Calculated properties

crystal & space group & method & volume [A^3/atom] & expt. \\
\hline
Tb$_2$Te$_3$ & Fddd & r²SCAN+rVV10 & 34.7 & - \\
Co$_3$Mg$_2$Si & R$\bar{3}$m & r2SCAN meta-GGA & 13.2 & - \\
Hf$_5$ScN$_6$ & C2/m & DFT-LDA & 11.1 & - \\
Li3Pu2Rh4 & I4/mmm & r2SCAN meta-GGA & 16.3 & - \\
CdAlAsS & R3m & r²SCAN+rVV10 & 23.6 & - \\
Re$_2$N & P6$_3$/mmc & DFT (PBEsol) & 11.3 & - \\
2H-TaS2 & P63/mmc & r²SCAN+rVV10 & 19.7 & volume 19.18 Å³/atom (diffraction) \\
Zn$_2$SiS$_4$ & I$\bar{4}$ & r2SCAN meta-GGA & 20.0 & - \\